Calculated properties

## LiNiOS in R3m, rhombohedral, (11-20) face, 6.1 Å thin film
GGA-PBE results
work function Φ: 4.68 eV

## RuNiSi4 in C2/m, monoclinic, (100) face, 12.5 Å thin film
LDA results
work function Φ: 5.08 eV

## tantalum disilicide (TaSi2) in I4/mmm, tetragonal, (001) face, 8.2 Å thin film
GGA-PBEsol results
work function Φ: 4.20 eV
lab value: TaSi2 (P6222): work function 4.71 eV (298 K)

## PdNiSi2 in P21/m, monoclinic, (001) face, 17.5 Å thin film
GGA-PBEsol results
work function Φ: 4.65 eV

## Ta2NbC3 in Immm, orthorhombic, (001) face, 9.4 Å thin film
GGA-PBE results
work function Φ: 4.10 eV

## Sn3Ge in C2/c, monoclinic, (001) face, 7.9 Å thin film
GGA-PBEsol results
work function Φ: 4.14 eV

## graphite (C) in P63/mmc, sheet, 2 layers
LDA results
remark: doubtful
work function Φ: 4.52 eV
lab value: C (P63/mmc): work function 4.8 eV (film, 7 layers, Kelvin probe force microscopy in ultra-high vacuum)

## orthorhombic palladium diselenide in Pbca, orthorhombic, (100) face, 12.6 Å thin film
GGA-PBE results
work function Φ: 4.94 eV
lab value: PdSe2 (puckered pentagonal layered, Pbca): work function 4.88 eV (film, 20 layers, Kelvin probe force microscopy)

## C49 titanium disilicide, (001) face, 3.6 Å thin film
GGA-PBE results
work function Φ: 4.32 eV
lab value: TiSi2 (Fddd): work function 3.95 eV

## W2MoS4Se2, selenium-site antimony (SbSe) (next to 2 Mo and 1 W) in a sheet, 1 of 6 replaced
revTPSS results
remark: doubtful
work function Φ: 5.74 eV

## Hf3S4 in C2/m, monoclinic, (001) face, 5.6 Å thin film
GGA-PBE results
work function Φ: 3.58 eV

## molybdenum diphosphide (MoP2) in Cmc21, orthorhombic, (010) face, 16.7 Å thin film
r²SCAN results
work function Φ: 4.85 eV

## Mg2Ge, (111) film, about 11 Å thick, with Sn for the outermost Mg
rSCAN results
work function Φ: 4.11 eV

## L12 Fe3Ga in Pm-3m, cubic, (111) face, 6.2 Å thin film
GGA-PBE results
work function Φ: 4.61 eV

## ThWB4 in Cmmm, orthorhombic, (010) face, 9.6 Å thin film
GGA-PBEsol results
work function Φ: 3.18 eV

## 1T-platinum ditelluride, (10-10) face, 10.5 Å thin film
GGA-PBE results
work function Φ: 4.41 eV
lab value: PtTe2 (1T, P-3m1): work function 4.65 eV (single crystal, (001) face, ultraviolet photoelectron spectroscopy)

## Ca2N in R-3m, (11-20) surface, 8.9 Å film
GGA-PBEsol results
work function Φ: 2.36 eV
lab value: Ca2N (R-3m): work function 3.5 eV (photoemission)

## tungsten phosphide (WP) in P-6m2, hexagonal, (11-20) face, 8.0 Å thin film
GGA-PBEsol results
work function Φ: 4.74 eV

## Rb2PtS2 in Immm, orthorhombic, (100) face, 5.5 Å thin film
HSE results
work function Φ: 3.69 eV

## NbWS3Se in Cm, monoclinic, two-dimensional structure, 2-layer stack
LDA results
remark: doubtful
work function Φ: 5.92 eV

## HfSTe in P3m1, trigonal, two-dimensional structure, 1L nanosheet
optB86b-vdW results
work function Φ: 4.76 eV

## tetragonal rutile vanadium dioxide, (100) face, 11.3 Å thin film
RPBE results
work function Φ: 5.49 eV
lab value: VO2 (P21/c): work function 4.81 eV

## As4P3Br3, neutral vacant arsenic site (VAs) (next to 1 As and 4 Br) in a sheet, supercell size: 30 atoms
LDA results
remark: doubtful
work function Φ: 5.91 eV

## HfWC in P3m1, trigonal, (11-20) face, 7.8 Å thin film
LDA results
work function Φ: 3.78 eV